With DFT-HSE06, we obtain for VS (No. 109) a calculated energy gap of 0.00 eV. Calculations on cubic antiperovskite Ca3GeO (Pm-3m) with LAK yield a calculated energy gap of 0.28 eV. Experiment gives Ca3GeO (Imma) a band gap of 0.8 eV (powder, diffuse reflectance). Calculations on MnFe<sub>2</sub>Al<sub>3</sub> (No. 65) with DFT-PBEsol yield a calculated energy gap of 0.00 eV. With PBE0, we obtain for Ga<sub>2</sub>AlN<sub>3</sub> (No. 156) (-2% isotropic strain within the (0001) plane) a calculated energy gap of 4.61 eV. In experiments on Ga2AlN3 (alloy, P63mc), the band gap is 4.09 eV (film, photoluminescence peak). With DFT-HSE06, we obtain for Sc4Ti2N (I4/mmm) a calculated energy gap of 0.00 eV. With N12-SX, we obtain for Mg4ZrAg5 (P4/mmm) a calculated energy gap of 0.00 eV. With mTASK, we obtain for CsZnP (No. 187) ([1-100] axis strained uniaxially by -0.8%) a calculated energy gap of 1.93 eV. With HSE06+D3(BJ), we obtain for C<sub>14</sub>H<sub>14</sub>N<sub>4</sub>O<sub>4</sub> (No. 2) (+3% isotropic strain within the (001) plane) a calculated energy gap of 3.09 eV. Calculations on Pd<sub>4</sub>Ag<sub>2</sub>AlZn (No. 123) with rMS-RPBEl yield a calculated energy gap of 0.00 eV. Calculations on ordered GeSe<sub>0.25</sub>S<sub>0.75</sub> (No. 8) with r²SCAN-L yield a calculated energy gap of 0.64 eV. With DFT-HSE06, we obtain for GeSe<sub>2</sub> (No. 122) (-1.5% isotropic strain within the (110) plane) a calculated energy gap of 2.61 eV. In the lab, unstrained GeSe2 (amorphous, glass) shows an optical gap of 2.24 eV (approximate). With DFT-r2SCAN, we obtain for HfRu3C (Pm-3m) a calculated energy gap of 0.00 eV. With DFT-r2SCAN, we obtain for SnPbSSe (No. 10) a calculated energy gap of 0.00 eV. With DD-r²SCANH, we obtain for BeMnO<sub>2</sub> (No. 122) (remark: not the ground state) a calculated energy gap of 3.71 eV. With DFT-HSE06, we obtain for TiMoTaC<sub>3</sub> (No. 12) a calculated energy gap of 0.00 eV. With DFT-HSE06, we obtain for Mo3Ir (Pm-3n) a calculated energy gap of 0.00 eV. As measured, it has a band gap of 0 eV (a metal, no gap).